First-principles data

Ga4Te2SeS (P3m1) by GW (G₀W₀@PBEsol) => calculated minimum direct band gap 0.434 eV
NNa₂NbO₆ (R32) by DFT-PBEsol => calculated minimum direct band gap 2.131 eV
AlLiO₂ (P6₃/mmc) by DFT-PBE => calculated minimum direct band gap 3.929 eV
Cu2GaInSe4 (I-4) by HSEsol => calculated minimum direct band gap 0.968 eV
AsB₃GaN₃ (Cm), lattice parameters set to GaB₃N₃P values by BLYP => calculated minimum direct band gap 0.456 eV
BaCCd₂Se (P3m1), (0001) biaxial strain, ε = +2% by PBE0 => calculated minimum direct band gap 1.169 eV
cubic perovskite BaO₃Zr, under 3 GPa pressure by PBE0@PBE => calculated minimum direct band gap 5.981 eV; vs lab value: BaO3Zr (cubic perovskite, Pm-3m) at ambient pressure: smallest direct gap 4.89 eV (UV-visible transmittance)
4H-CSi (P6₃mc), (0001) biaxial strain, ε = +3% by GW (G₀W₀@PBEsol) => calculated minimum direct band gap 4.106 eV; vs lab value: unstrained CSi (3C, F-43m): smallest direct gap 5.8 eV (X5v-X1c critical point transition, assigned with band calculation, reflectivity)
cubic perovskite CsI₃Sn, uniaxial strain ε = +0.8% along [001] by DFT-HSE06 => calculated minimum direct band gap 0.787 eV
KNbO3 (Amm2), started as Amm2 by DFT-r2SCAN => calculated minimum direct band gap 3.501 eV
ordered In₀.₅Ga₀.₅S (P-6m2), -3.6% strain along the [0001] axis, no transverse cell relaxation by HSE06@PBE => calculated minimum direct band gap 1.588 eV
InSSbTe₂, two-dimensional structure by HSEsol => calculated minimum direct band gap 1.349 eV
ordered Cd₀.₅Zn₀.₅Se (P-4m2) by PBE0@PBE => calculated minimum direct band gap 2.450 eV; vs lab value: Cd0.5Zn0.5Se (alloy, F-43m): band gap 2.1 eV (experimental value quoted from Adachi's 2009 compilation)
O₅Ta₂ (Pbam), (010) biaxial strain, ε = -1.2% by DFT (LDA) => calculated minimum direct band gap 3.000 eV; vs lab value: unstrained O5Ta2 (Amm2): band gap 4.0 eV (powder, diffuse reflectance)
3R-MoSSe (R3m), +1% uniaxial strain along [11-20] by DFT-r2SCAN => calculated minimum direct band gap 1.727 eV
LiBiO2 (R-3m) by LAK => calculated minimum direct band gap 2.094 eV